Computed values

According to DFT-r2SCAN, the (100) face of La₃Pt₃Ni in Imm2, no. 44 (4.0 Å slab) has a surface energy γ of 1.06 J/m^2.

At the BLYP level, a (100) film of BaSr8Ca4 (about 7 Å thick (on the ordered crystal's own axes)) shows a density of states N(E) averaged over approximately EF ± 0.2 eV of 0.931 states/eV per atom.

According to DFT-HSE06, CdHg₂Te₃ in Cmc2₁, no. 36 has a formation energy per atom of -0.37 eV per atom.

At the DFT-PBEsol level, the (110) face of full-Heusler ScPd₂Sn (11.5 Å slab) shows a surface energy γ of 1.28 J/m^2.

According to r2SCAN+D4, a neutral P monovacancy (V_P) (site 5 of 7) in Ga₆Al₂NP₇ in Pm, no. 6 (32-site supercell) (remark: doubtful) has a calculated maximum bandgap in the neighbourhood of the Fermi energy of 0.458 eV.

According to r2SCAN+rVV10, substitutional Ni on the Pd site (Ni_Pd) (site 2 of 2) in YPd₄P₂ in C2/m, no. 12 (1 of 16 replaced) has a density of states N(E) averaged over approximately EF ± 0.4 eV of 0.378 states/eV per atom.

According to DFT-HSE06, NiCr₂S₄ in Fd-3m, no. 227 (remark: doubtful) has a maximum local spin moment of 2.936 μ_B. In the lab, NiCr2S4 (C2/m) shows an ordered moment of 1.57 μB (for Cr, 1.8 K, powder neutron diffraction).

According to rev-vdW-DF2, a 2D sheet of WReO₆ in Amm2, no. 38 (2-layer slab) has a calculated band gap of 0.00 eV.

According to DFT-PBEsol, substitutional Rb on the Ba site (Rb_Ba) in Ba₃SrAs in R-3m, no. 166 (1 of 21 replaced) has an energy of substitution of 0.75 eV.

According to DFT-HSE06, substitutional Mg on the Ag site (Mg_Ag) (site 2 of 3) in Ag₅Cu₄ in C2/m, no. 12 (1 of 20 replaced) has a density of states N(E) averaged over approximately EF ± 0.4 eV of 0.240 states/eV per atom.

At the r2SCAN+D3(BJ) level, ScPtAu in I4mm shows a formation energy per atom of -1.00 eV per atom.

According to r2SCAN+D3(BJ), the (010) face of BaGaTaO₅ in C2/c, no. 15 (9.4 Å slab) has a conduction band minimum below the vacuum level of 3.68 eV.